Computed values

When AgZn3GaS5 [C2221, No. 20] is calculated with HSE, the computed bandgap energy is 2.66 eV. We ran r2SCAN+rVV10 on HfZr2N4 [Cmcm, No. 63] and found that its computed bandgap energy is 0.22 eV. When chalcopyrite silver aluminium sulfide is calculated with HSE, the computed bandgap energy is 3.19 eV. Experimentally, it has a band gap of 3.13 eV (single crystal, room-temperature gap). We ran r²SCAN on Ca4PdAu [C2/c, No. 15] and found that its computed bandgap energy is 0.00 eV. When Mg2CdZnSe4 [I-42m, No. 121] is calculated with HSE, the computed bandgap energy is 2.65 eV. We ran HSE on Li3Zn3Ti6O16 [P21, No. 4] and found that its computed bandgap energy is 1.56 eV. When Mg3In2Se6 [C2/m] is calculated with r²SCAN, the computed bandgap energy is 0.98 eV. We ran HSE on NaOCN [R3m] and found that its computed bandgap energy is 5.98 eV. When aluminum tetraoxycarbide [Cmc21, No. 36] is calculated with DD-RSH-CAM, the computed bandgap energy is 6.72 eV. When BaSiTeO6 [P312, No. 149] is calculated with HSE06 with spin-orbit coupling, the computed bandgap energy is 5.28 eV. When BaLa2Sc2O7 [P42/mnm] is calculated with HSE, the computed bandgap energy is 5.33 eV. We ran an optimally tuned hybrid with spin-orbit coupling on AgCd2AlSe4 [I-42m, No. 121] and found that its computed bandgap energy is 2.30 eV. We ran HSEsol on HgGa4Sb4Te [R3m] and found that its computed bandgap energy is 0.60 eV. We ran HSE on La4Ga2O9 [P21/c, No. 14] and found that its computed bandgap energy is 5.33 eV. When Cd3TeSe2 [Fdd2, No. 43] is calculated with G0W0 with spin-orbit coupling, the computed bandgap energy is 1.49 eV. We ran HSE on huntite-type neodymium gallium borate (remark: 4f levels left out) and found that its computed bandgap energy is 6.61 eV. When NaAgCl4 [P21/c, No. 14] is calculated with HSE, the computed bandgap energy is 1.89 eV. We ran DD-r2SCANH with spin-orbit coupling on cadmium chloride hydroxide [P-3m1, No. 164] and found that its computed bandgap energy is 4.83 eV. When silver thioarsenate [Pmn21, No. 31] is calculated with HSE, the computed bandgap energy is 1.72 eV. When MgMnTe2 [P-4m2, No. 115] is calculated with HSE, the computed bandgap energy is 3.23 eV. We ran r²SCAN on Er2Cu2Pb [P4/mbm, No. 127] (remark: 4f levels left out) and found that its computed bandgap energy is 0.00 eV. When SrZrSe3 [Pnma] is calculated with G0W0 with spin-orbit coupling, the computed bandgap energy is 1.13 eV. We ran r2SCAN+rVV10 on PbLa2O2 [I4/mmm] and found that its computed bandgap energy is 0.00 eV. We ran HSE on Ag2CdSiS4 [I-42m, No. 121] and found that its computed bandgap energy is 2.09 eV. When Ag2CdSiS4 (Pmn21) is measured, the band gap is 2.56 eV (powder, diffuse reflectance). When CaO [P63/mmc] is calculated with HSE, the computed bandgap energy is 4.61 eV. Measurements on CaO (Fm-3m) find a band gap of 7.0 eV. We ran G0W0 with spin-orbit coupling on NaAlTe2 [I4/mcm, No. 140] and found that its computed bandgap energy is 2.56 eV. When Sr2F5 [Ibam, No. 72] is calculated with HSE, the computed bandgap energy is 0.00 eV. When Cu2ZnSiSeS3 [P1] is calculated with DD-r2SCANH with spin-orbit coupling, the computed bandgap energy is 2.86 eV. We ran G0W0 with spin-orbit coupling on Cd2ZnSe3 [Imm2] and found that its computed bandgap energy is 1.77 eV. Measurements on Cd2ZnSe3 (alloy, P63mc) find a band gap of 1.99 eV (295 K, photoluminescence). We ran HSE on Sr4LaO(BO3)3 [Cm, No. 8] and found that its computed bandgap energy is 5.72 eV. When chromium dinitride [P63/mmc, No. 194] is calculated with GW (G0W0@r2SCAN), the computed bandgap energy is 0.99 eV. When AgMgGaSe3 [Cc] is calculated with DD-RSH-CAM with spin-orbit coupling, the computed bandgap energy is 2.42 eV.